Calculated properties

Formula; Symmetry; Case; Method; Remark; Highest Γ-point phonon frequency [1/cm]; experiment
CaC2-II; C2/c; -; r²SCAN; without LO-TO splitting; 1925; highest zone-centre phonon = 1874 cm⁻¹ (powder, Raman)
NiV5; Cmmm; at p = 1.5 GPa; GGA-PBEsol; without LO-TO splitting; 308; -
MnAuS2; R-3m; fixed AuCoS2 cell; r²SCAN; "doubtful: the cells may be in different spin or electronic states, so their differences needn't come from the stated change; without LO-TO splitting"; 499; -
ZnAg2SiS2Te2; C2; -; B3LYP; without LO-TO splitting; 467; -
CuK4TlO2S; P4/mmm; -; HSE; without LO-TO splitting; 605; -
half-Heusler SnPtZr; -; under uniaxial strain of -1.5% in the [001] direction; PET-OMAD-S (machine-learned potential); without LO-TO splitting; 196; -
LaCoRh; Imma; on the lattice of LaIrRh; PET-OMat-S (machine-learned potential); without LO-TO splitting; 180; -
stannite ZnAg2GeSe4; -; -; PET-OMat-S (machine-learned potential); without LO-TO splitting; 252; -
SnSi5; Imm2; -; PET-OMAD-S (machine-learned potential); without LO-TO splitting; 487; -
In2Mg2Sr; I4/mmm; -; GGA-PBEsol; without LO-TO splitting; 294; -
Ca2BaBr6; P-31m; under uniaxial strain of -1.2% in the [0001] direction; r²SCAN; without LO-TO splitting; 208; -
WLaN3; P2_1/m; -; r²SCAN; without LO-TO splitting; 953; -
ordered CdSe0.6Te0.4; Imm2; fixed Hg5Se3Te2 cell; r²SCAN; without LO-TO splitting; 184; -
KScSe2; R3m; -; GGA-PBEsol; without LO-TO splitting; 278; -
Zn2GeO4; I-42m; -; AM05+U; without LO-TO splitting; 740; Zn2GeO4 (R-3): highest zone-centre phonon = 802 cm⁻¹ (micro-Raman)
ordered InP0.25As0.25Sb0.5; P-4m2; -; DFT-LDA; without LO-TO splitting; 288; -
2H-WSe2; P6_3/mmc; shear strain of +1.5% between the [11-20] and [0001] directions; PET-OMAD-S+D3(BJ) (machine-learned potential); without LO-TO splitting; 313; unstrained WSe2 (P63/mmc): highest zone-centre phonon = 310 cm⁻¹ (resonant Raman scattering)
GaBP2; R3m; +1% biaxial strain in the (0001) plane; GGA-PBEsol; without LO-TO splitting; 721; -
AgKC2; P4/mmm; -; r²SCAN; without LO-TO splitting; 2014; highest zone-centre phonon = 1963 cm⁻¹ (Raman)
half-Heusler ZrPdGe; F-43m; -; DFT-LDA; without LO-TO splitting; 226; -
MoP2; Cmc2_1; under uniaxial strain of -1.5% in the [100] direction; PET-OMat-S (machine-learned potential); without LO-TO splitting; 500; -
ordered In0.25Al0.75P0.75Sb0.25; Pmm2; +3% (001) biaxial strain; GGA-PBEsol; without LO-TO splitting; 397; -
KGeO6I; P312; -; r²SCAN; without LO-TO splitting; 716; -
BiAgBa; P6_3/mmc; -; WC; without LO-TO splitting; 138; -